Computed values

PET-MAD-S 1.6 (machine-learned potential) predicts that orthorhombic CsMgZn₃As₃ (space group Pmm2) has a bulk modulus of 35 GPa. PET-OMAD-S (machine-learned potential) gives tetragonal Y₂Cu₄As₅ (space group I4/mmm) a bulk modulus of 95 GPa. rev-vdW-DF2 predicts that I-copper tungsten sulfide (space group I4̄2m) has a bulk modulus of 30 GPa. PET-OMat-S (machine-learned potential) predicts that ThFe2Si2 (space group I4/mmm) has a bulk modulus of 151 GPa. PET-OMAD-S (machine-learned potential) predicts that rhombohedral Sn₂Ge₅Te₇ (space group R3̄m) has a bulk modulus of 49 GPa. DFT (PBEsol) gives YSb2O4Cl (space group P4/mmm) a bulk modulus of 87 GPa. SevenNet-0 (machine-learned potential) gives orthorhombic MoNi₅ (space group Cmmm) a bulk modulus of 228 GPa. DFT (PBEsol) gives tetragonal La₂Ir₄GaGe₃ (space group P4̄m2) a bulk modulus of 163 GPa. MACE-MPA-0+D3(BJ) (machine-learned potential) predicts that monoclinic Ca₂SiO₄ (C2S) (space group P2₁/m) has a bulk modulus of 77 GPa. In the lab, Ca2SiO4 (P21/c) shows a bulk modulus of 103 GPa (powder). MEAM (force field) predicts that Cr2Fe5Ni (space group I4/mmm) has a bulk modulus of 182 GPa. PET-OMat-S (machine-learned potential) gives Co2GaGe (space group Fm-3m) a bulk modulus of 156 GPa. MACE-MPA-0 (machine-learned potential) predicts that triclinic Ta₃NbRu₂ (space group P1̄) has a bulk modulus of 264 GPa. SevenNet-0 (machine-learned potential) gives monoclinic Ga₂Si₂Se₇ (space group C2/m) a bulk modulus of 27 GPa. MACE-MPA-0 (machine-learned potential) predicts that BaMg5Au2 (space group Immm) has a bulk modulus of 36 GPa. PET-OMAD-S (machine-learned potential) predicts that tetragonal W₂MoGa₂ (space group P4/mbm) has a bulk modulus of 228 GPa. DFT (r2SCAN) predicts that trigonal Ti₂Ru (space group P3̄m1) has a bulk modulus of 175 GPa. PET-OMat-S (machine-learned potential) gives Fe5Ge (space group P-3m1) a bulk modulus of 139 GPa. PET-MAD-S 1.6 (machine-learned potential) predicts that Pd2AuSn (space group Pmmm) has a bulk modulus of 124 GPa. DFT (r2SCAN) predicts that monoclinic Ca₂Cu₂Cr₂TeS₅ (space group Pm) has a bulk modulus of 64 GPa. PET-OMat-S (machine-learned potential) predicts that orthorhombic LuFeSi (space group Pnma) has a bulk modulus of 122 GPa. DFT (r2SCAN) predicts that rhombohedral Ca₃TeO₆ (calcium orthotellurate) (space group R3̄) has a bulk modulus of 117 GPa. SevenNet-l3i5 (machine-learned potential) predicts that orthorhombic Co₅Ni₃Ag₂ (space group Amm2) has a bulk modulus of 162 GPa. DFT (PBEsol) predicts that tetragonal MgZn₄S₃Se₂ (space group I4̄m2) has a bulk modulus of 68 GPa. hybrid DFT (HSE06) predicts that HfZr5Se6 (space group P-62m) has a bulk modulus of 108 GPa. PET-OMat-S (machine-learned potential) predicts that tetragonal VTiTaO₆ (space group P4₂nm) has a bulk modulus of 209 GPa. DFT (PBEsol) predicts that monoclinic SrPtAl₂ (space group P2₁/m) has a bulk modulus of 64 GPa. PET-OMat-S (machine-learned potential) predicts that Ti2Ag3 (space group Cmcm) has a bulk modulus of 106 GPa. WC predicts that trigonal Sr₂MgS₃ (space group P3̄m1) has a bulk modulus of 59 GPa. DFT (PBEsol) gives tetragonal Ta₄BC (space group P4/mbm) a bulk modulus of 274 GPa. HSE12s predicts that rhombohedral Au₂AlGaO₄ (space group R3̄m) has a bulk modulus of 194 GPa. CHGNet 0.3.0 (machine-learned potential) predicts that trigonal BaMoV₂O₈ (space group P3̄m1) has a bulk modulus of 44 GPa. SevenNet-l3i5 (machine-learned potential) gives hexagonal Zr₄InSiC₂ (space group P6̄m2) a bulk modulus of 134 GPa.